Formula; Space group; System; Method; Remark; Result; experimental value
Na3LuF6; R3; -; WC; -; formation energy -3.34 eV/atom; -
HfPtSi (hafnium platinum silicide); P6₃mc, hexagonal; -; PET-OMat-S (machine-learned potential); -; "shear modulus (Hill average) 70.67 GPa; Young's modulus (Hill average) 185.5 GPa; elastic constant C11 271.2 GPa; elastic constant C12 152.8 GPa; elastic constant C13 110.8 GPa; elastic constant C33 216.0 GPa"; -
Sn2Pb5Si; P3m1; -; PET-OMat-S (machine-learned potential); -; bulk modulus 31 GPa; -
Ti₆O (titanium oxide); P3̄1m, trigonal; +2% (112̄0) biaxial strain, out-of-plane dimension fixed; HSE06; without LO-TO splitting; highest zone-center phonon 480 cm-1; -
zircon-type LaVO₄; -; -; LDA; -; volume 14.5 Å³/atom; LaVO4 (P21/c): volume 13.91 Å³/atom (diffraction)
1T-TiSe2; P-3m1; +1.5% shear strain between [1-100] and [0001]; LDA; -; "density of states within about 0.2 eV of the Fermi level 0.341 states/eV per atom; mean Fermi velocity 3.643 10⁵ m/s"; -
Cu₂SiS₃; Imm2, orthorhombic; (010) in-plane biaxial strain of -1.5%; MACE-MPA-0 (machine-learned potential); -; "energy relative to the unstrained cell 3.496 meV/atom; mean in-plane stress, positive in tension -2.126 GPa"; -
NbPt₂S₅Se; P3m1, trigonal; -; r2SCAN+D3(BJ); -; volume 19.5 Å³/atom; -
Ba2RuTaO6; Fm-3m; -; GGA-PBEsol; -; bulk modulus 188 GPa; -
LuH2Se2Cl; P21/m; -; LDA; doubtful: it relaxed to a cell whose proportions differ from the given one's by over 8%; hole mass (harmonic mean over directions) 0.528 m_e; -
Ga2AlPAs2; I-4m2; +0.8% biaxial strain in the (001) plane; DD-r2SCANH; -; calculated band gap 2.06 eV; -
Be₂Mg₂STe₃; P4̄m2, tetragonal; -; r²SCAN; -; lowest optical phonon at the zone centre (negative if imaginary) 38.61 cm⁻¹; -